First-principles data

crystal, space group, system, functional, remark, result, measured
tetragonal AgGaS2, -, -, "a calculation of effective masses (r²SCAN on HSE06's structure, without spin-orbit coupling)", -, "⟨mh*⟩ 1.06 m_0; DOS effective mass of electrons mde 0.18 m_0; lightest principal electron mass 0.18 m_0; heaviest principal electron mass 0.20 m_0; CB to CB+1 separation ΔE at the CBM k-point 1.63 eV; m*_DOS,h 1.28 m_0", -
SrCaIBr3, Pc, -, r²SCAN+rVV10, -, average volume per atom 33.5 Å³ per atom, -
YAuSiH, P-3m1, -, PBEsol, -, "square-wire resistivity ρ (w = 8 nm, T = 300 K) 43.1 micro-ohm cm", -
K7O2Br3, I4/mmm, -, HSE06, -, calculated bandgap 2.18 eV, -
RhAuZn2, P4/mmm, -, "phonons alone in PBEsol, at 300 K", -, electron mean free path at room temperature 29.8 nm, -
AuIrTe4, P2/m, -, r²SCAN+D4, -, heat of formation -0.25 eV per atom, -
NbNiB2, Pnma, "(101) facet, no spin", r2SCAN, -, WF 4.42 eV, -
GeH, P6_3mc, -, r²SCAN+D4, -, theoretical density 3.55 g cm⁻³, -
Zn4GaPS4, I-4, -, r2SCAN, -, net magnetic moment μ 0.00 μB per atom, -
CaLu2Po4, P2/m, -, r²SCAN+rVV10, -, net magnetic moment μ 0.00 μB per atom, -
TlBiO2, Pmm2, -, HSE06, -, "calculated smallest direct band-gap energy Eg,dir 1.89 eV; theoretical density 8.28 g cm⁻³; energy relative to the most stable decomposition products 43 meV per atom", -
CaGe3Te4, R3m, -, r²SCAN+rVV10, -, theoretical density 5.45 g cm⁻³; cohesive energy Ec 3.53 eV per atom, -
ordered Hf0.5Ti0.5O2, P2/c, -, r2SCAN, -, calculated bandgap 3.65 eV, "Hf0.5Ti0.5O2 (orthorhombic, Pbcn): optical gap 3.42 eV (film, as deposited, indirect allowed transition, XPS Hf:Ti 0.48:0.52, optical absorption)"
RbPb2Ta3O10, Amm2, -, r2SCAN, or more, heaviest principal electron mass 50 m_0; maximum eigenvalue of the hole effective-mass tensor 50 m_0, -
KP7, P21/m, -, r²SCAN+rVV10, -, theoretical density 2.00 g cm⁻³; energy relative to the most stable decomposition products 59 meV per atom; cohesive energy Ec 3.39 eV per atom, -
Li2SnSiS4, I-42m, -, r²SCAN+rVV10, -, theoretical density 3.06 g cm⁻³; energy relative to the most stable decomposition products 25 meV per atom; cohesive energy Ec 3.99 eV per atom, -
Mg2Ga, I4_1/amd, -, r2SCAN, -, "fraction of incident solar radiation absorbed by a flat surface 17 %; plasmonic quality factor −ε1/ε2 at 300 nm 3.18; reflectance at 300 nm 84 %; T_vis (daylight, 10 nm thick film) 13 %", -
CaGe3Sb3Te, P4/mmm, -, r2SCAN, -, theoretical density 5.77 g cm⁻³; energy relative to the most stable decomposition products 326 meV per atom; cohesive energy Ec 3.11 eV per atom; density of states at the Fermi energy 0.59 per eV per atom, -
Li3AlP2, Ibam, -, r2SCAN, -, heat of formation -0.86 eV per atom, -
CsScO2, R3m, -, r2SCAN, -, theoretical density 5.38 g cm⁻³; energy relative to the most stable decomposition products 144 meV per atom; cohesive energy Ec 5.37 eV per atom, -
RbInSiO4, Pna21, -, r²SCAN+rVV10, -, heat of formation -2.40 eV per atom, -
CdSO4·H2O, P21/c, -, r²SCAN+rVV10, -, heat of formation -1.43 eV per atom, "formation enthalpy -1.428 eV/atom (monoclinic, 298 K)"
BaSiN2, Cmce, -, r2SCAN, -, average volume per atom 15.2 Å³ per atom, "volume 15.09 Å³/atom (150 K, diffraction)"
rock-salt YSb, Fm-3m, -, r2SCAN, -, theoretical density 5.85 g cm⁻³; energy relative to the most stable decomposition products -307 meV per atom; cohesive energy Ec 4.73 eV per atom; density of states at the Fermi energy 0.11 per eV per atom, "density 5.97 g/cm³ (cubic), cohesive energy 911 kJ/mol, or 4.72 eV per atom (heats of formation)"
Al3B4N, Cm, -, "PBEsol, Reuss's bound at 300 K", -, Reuss lower bound on the bulk modulus at room temperature from GGA-PBEsol 168 GPa, -
ScHIBr, Cmc2_1, -, HSE06+D3, -, average volume per atom 20.4 Å³ per atom, -
TlInS2, P6_3/mmc, -, r²SCAN+rVV10, -, maximum eigenvalue of the hole effective-mass tensor 2.12 m_0; splitting between the top two valence bands at the VBM 0.98 eV; closest approach in energy of the next band to the lowest conduction band in the vicinity of the CBM 0.00 eV; smallest energy separation to the next band among states near the valence band maximum 0.36 eV; limited electron density-of-states effective mass 1.26 m_0, -
Li2RhAu, Pmm2, no spin, r2SCAN, -, heat of formation -0.29 eV per atom, -
La2H5, P4/mmm, -, "phonons alone in r²SCAN, at 300 K", -, "electron λ_mfp (300 K, r2SCAN) 6.3 nm", -
SrPt3As, P4mm, -, isotropic Eliashberg theory in PBEsol, -, isotropic Eliashberg Tc 6.1 K, -
CrO(OH), Pmn21, -, r²SCAN+rVV10, -, average volume per atom 7.7 Å³ per atom, volume 7.82 Å³/atom (diffraction)
Li3LaAs2, P-3m1, -, "r²SCAN+rVV10, an upper bound", -, ferroelectric double-well depth 0.0 meV per atom; polarization switching barrier 0.0 meV per atom, -